{"formula": "MgSiO3", "sg": "No. 167", "xc": "PET-MAD-S 1.6 (machine-learned potential)", "VRH shear modulus G [GPa]": 62.28, "isotropic Young's modulus in the Voigt–Reuss–Hill (VRH) scheme [GPa]": 157.6, "second-order elastic constant C11 [GPa]": 266.1, "second-order elastic constant C12 [GPa]": 93.34, "second-order elastic constant C13 [GPa]": 44.94, "second-order elastic constant C33 [GPa]": 158.1, "measured": "MgSiO3 (enstatite, orthorhombic pyroxene): shear modulus = 75.7 GPa (298 K, isotropic average); MgSiO3 (phase not stated): Young's modulus = 90 GPa (ceramic)"}
{"formula": "AlSb", "sg": "F-43m", "xc": "PBEsol", "VRH shear modulus G [GPa]": 29.19, "isotropic Young's modulus in the Voigt–Reuss–Hill (VRH) scheme [GPa]": 74.20, "second-order elastic constant C11 [GPa]": 80.94, "second-order elastic constant C12 [GPa]": 40.56, "second-order elastic constant C44 [GPa]": 37.36, "measured": "shear modulus = 31.9 GPa, Young's modulus = 83 GPa (polycrystal, 298 K), C11 = 87.69 GPa (single crystal, 298 K), C12 = 44.2 GPa (300 K), C44 = 41.55 GPa (sphalerite, 300 K, ultrasonic wave propagation)"}
{"formula": "Mg4Ag4BiSb3", "sg": "No. 215", "xc": "PET-OMAD-S (machine-learned potential)", "VRH shear modulus G [GPa]": 15.22, "isotropic Young's modulus in the Voigt–Reuss–Hill (VRH) scheme [GPa]": 42.10, "maximum phonon frequency at Γ (simulation cell) [cm-1]": 194.0, "MgAgSb–MgAgBi mixing energy (F-43m endmembers as reference) [meV per atom]": 2.982, "νH": 0.383, "polycrystalline P-wave velocity [km/s]": 3.479}
{"formula": "tetragonal perovskite PbTiO3", "case": "-1% biaxial strain in the (001) plane", "xc": "PBEsol", "VRH shear modulus G [GPa]": 38.79, "isotropic Young's modulus in the Voigt–Reuss–Hill (VRH) scheme [GPa]": 97.95, "second-order elastic constant C11 [GPa]": 230.1, "second-order elastic constant C12 [GPa]": 104.6, "second-order elastic constant C13 [GPa]": 70.70, "measured": "unstrained PbTiO3 (P4mm): Young's modulus = 81 GPa (298 K); unstrained PbTiO3 (perovskite, P4mm): C12 = 97 GPa (300 K, Brillouin scattering); unstrained PbTiO3 (tetragonal, P4mm): C11 = 237 GPa, C13 = 70 GPa"}
{"formula": "PtS", "sg": "No. 131", "case": "+0.5% uniaxial strain along [001]", "xc": "PBEsol", "VRH shear modulus G [GPa]": 34.25, "isotropic Young's modulus in the Voigt–Reuss–Hill (VRH) scheme [GPa]": 95.45, "second-order elastic constant C11 [GPa]": 210.7, "second-order elastic constant C12 [GPa]": 66.12, "second-order elastic constant C13 [GPa]": 139.4}
{"formula": "K3NaF4", "sg": "No. 221", "xc": "PBEsol", "VRH shear modulus G [GPa]": 19.96, "isotropic Young's modulus in the Voigt–Reuss–Hill (VRH) scheme [GPa]": 50.60, "maximum phonon frequency at Γ (simulation cell) [cm-1]": 241.8, "νH": 0.268, "polycrystalline P-wave velocity [km/s]": 4.934, "isotropic aggregate VS [km/s]": 2.778}
{"formula": "TlSe-type TlInTe2", "xc": "PET-OMAD-S (machine-learned potential)", "VRH shear modulus G [GPa]": 12.92, "isotropic Young's modulus in the Voigt–Reuss–Hill (VRH) scheme [GPa]": 32.81, "second-order elastic constant C11 [GPa]": 34.25, "second-order elastic constant C12 [GPa]": 16.09, "second-order elastic constant C13 [GPa]": 15.61, "second-order elastic constant C33 [GPa]": 54.29}
{"formula": "HfTa3C4", "sg": "No. 221", "xc": "PET-OMAD-S (machine-learned potential)", "VRH shear modulus G [GPa]": 161.2, "isotropic Young's modulus in the Voigt–Reuss–Hill (VRH) scheme [GPa]": 407.9, "maximum phonon frequency at Γ (simulation cell) [cm-1]": 658.4, "TaC–HfC mixing energy (Fm-3m endmembers as reference) [meV per atom]": -23.20, "νH": 0.265, "polycrystalline P-wave velocity [km/s]": 5.949}